Calculated properties

With PBEsol, we obtain for La$_5$SnGe$_2$ (Fmmm, no. 69) an electronic density of states near the Fermi level (within about 0.4 eV) of 1.130 states/eV per atom.
With r2SCAN+D3(BJ)-ATM, we obtain for a 2D slab of AsNbO$_4$ (P-1, no. 2) (1-layer) an electron effective mass m* of 1.92 m0.
Calculations on CaSn$_2$Ge$_2$O$_9$ (C2, no. 5) with HSE06 yield a mixing energy relative to CaGe$_4$O$_9$ and CaSn$_4$O$_9$ in the C2 structure of 51.20 meV/atom.
Calculations on Sn substituting for Al (site 2 of 5) in RuPt2Ni2Al5 (P4mm) (10% Sn) with LDA yield an electronic density of states near the Fermi level (within about 0.4 eV) of 0.393 states/eV per atom.
With HSE06, we obtain for Pt$_4$Pd$_5$Zn$_4$ (I4/m, no. 87) (remark: doubtful: it includes the strain energy of another functional's geometry) a formation enthalpy of -0.51 eV atom⁻¹.
With rev-vdW-DF2, we obtain for an InGaP$_2$(11-20) slab (P3m1, no. 156) (4.0 Å thick film) a calculated E$_{gap}$ of 1.84 eV. Measurements on bulk InGaP2 (alloy, F-43m) find a band gap of 1.9 eV (295 K).
Calculations on CdBi$_2$PbO$_6$ (R3, no. 146) with optB88-vdW yield a calculated largest E$_g$ near the Fermi energy of 1.934 eV and a calculated energy gap between occupied and unoccupied states of 1.934 eV.
With r2SCAN, we obtain for a neutral B monovacancy (V$_{B}$) in Al$_2$BAs$_3$ (Imm2, no. 44) (simulation box of 30 atoms) a calculated largest E$_g$ near the Fermi energy of 1.153 eV and a calculated energy gap between occupied and unoccupied states of 0.000 eV.